Simulation summary

Crystal, Symmetry, Theory, Volume per atom [Å^3/atom], expt.
In2Al5GaO12, P1, MACE-MPA-0+D3(BJ) (machine-learned potential), 10.9, -
trigonal Ga2BSbAs2, "P3m1, trigonal", GGA-PBEsol, 21.0, -
rhombohedral CdGeN2, "R3m, rhombohedral", GGA-PBE, 14.1, -
hexagonal BaAgBi, "P6_3/mmc, hexagonal", SevenNet-l3i5+D3(BJ) (machine-learned potential), 32.4, volume = 32.39 Å³/atom (diffraction)
trigonal GaAlNP, "P3m1, trigonal", GGA-PBE, 15.9, -
In2GaSb3, I-4m2, GGA-PBEsol, 32.6, -
monoclinic HfZrSe4, "C2/m, monoclinic", PET-MAD-S 1.6+D3(BJ) (machine-learned potential), 25.2, -
orthorhombic Cd4STe3, "Pmm2, orthorhombic", r²SCAN, 32.5, -
tetragonal LaCuOSe, "P4/nmm, tetragonal", GGA-PBEsol, 17.4, volume = 18.19 Å³/atom (diffraction)
Ga3BP4, P-43m, PET-MAD-S 1.6 (machine-learned potential), 17.8, -
monoclinic LaYTa2O8, "C2, monoclinic", GGA-PBEsol, 12.8, -
Ga4NAs3, I-42m, GGA-PBE, 20.1, -